cubic ZrSiO₄ (zirconium orthosilicate) in F-43m was studied in SevenNet-0 (machine-learned potential), where its ΔE_f equals -3.00 eV per atom. In experiments on ZrSiO4 (phase not stated), the formation enthalpy is -2033.4 kJ/mol (298 K). trigonal FeMnNi₂ in P3m1 (cell parameters taken from FePtNi₂) was studied in PW91, where its density of states within about 0.2 eV of the Fermi energy equals 0.899 states/eV per atom, its average Fermi velocity equals 2.793 10⁵ m/s, its spin polarisation of the electronic states near the Fermi level equals -43.38 % and its highest spin moment of any atom equals 3.254 Bohr magnetons. trigonal Y₂PTe₂S in P-3m1 (under 8 GPa pressure) was studied in r2SCAN meta-GGA, where its lattice parameter along the a axis equals 3.774 Å, its cell parameter along the c axis equals 10.87 Å, its density ρ equals 6.146 g/cm^3, its mean NN distance equals 2.721 Å, its min. P–1NN distance equals 2.794 Å and its largest P–ligand distance in the first coordination shell equals 2.794 Å. Within DFT (PBE), rock-salt barium sulphide (remark: without LO-TO splitting) is found to have a highest-frequency Γ mode without LO–TO splitting of 137 cm^-1. Experiment gives it a highest zone-centre phonon of 150 cm⁻¹ (infrared reflection TO mode). orthorhombic Pb₃HfNb₂O₉ in Cmmm (under biaxial strain of -1% in the (001) plane) was studied in DFT (PBEsol), where its mean atomic volume equals 13.2 Å³/atom. Within r2SCAN meta-GGA, orthorhombic TiNbSi₄ in F222 (under biaxial strain of -2.25% in the (001) plane) is found to have a density of states within about 0.2 eV of the Fermi energy of 0.255 states/eV per atom. Within DFT-LDA, orthorhombic Pb₂ZrTiO₆ (lead zirconate titanate 50/50) in Amm2 (uniaxially strained by +2% along [010], zero transverse strain) is found to have a calculated VBM–CBM gap of 2.12 eV. Within PET-OMat-S (machine-learned potential), trigonal TaNbCN in P3m1 is found to have a wavenumber of the lowest-lying optical phonon at the Brillouin zone centre (negative if imaginary) of 142.6 cm^-1. Within DFT-LDA, monoclinic Pb₃Sn₃S₅Se in Cm (under biaxial strain of -3% in the (001) plane) is found to have a mean atomic volume of 23.6 Å³/atom. cubic Sc₁₁Mn₃Os in Fm-3m was studied in DFT (PBE), where its ΔE_f equals -0.06 eV per atom. Sr6FeIr2O12 in C2/m was studied in r2SCAN meta-GGA, where its highest spin moment of any atom equals 4.020 Bohr magnetons. Within GFN1-xTB (tight binding), zinc-blende InP in F-43m (+1% biaxial strain in the (001) plane) is found to have a ΔE vs. the undeformed cell of 1.261 meV/atom and an average in-plane normal stress (+ tensile, − compressive) of 0.759 GPa. Within DFT (PBEsol), orthorhombic MnFe₂Pd₄Pt₅ in Pmm2 (+1% [010] uniaxial strain) is found to have a largest Pd–ligand distance in the first coordination shell of 2.751 Å and a ⟨ε_⊥⟩ of -0.362 %. tetragonal Zn₄GeSiO₈ in I-4 was studied in rigid-ion Morse (force field) (remark: without LO-TO splitting), where its highest-frequency Γ mode without LO–TO splitting equals 897 cm^-1. Within rigid-ion Morse (force field), Zr2GeSiO8 in I-4 (-2.4% uniaxial strain along [110]) is found to have a ΔE vs. the undeformed cell of 6.992 meV/atom and an axial stress under uniaxial loading (tensile positive) of -9.159 GPa. trigonal TiSbI in P3m1 (under 1 GPa pressure) was studied in rVV10, where its mean atomic volume equals 28.3 Å³/atom.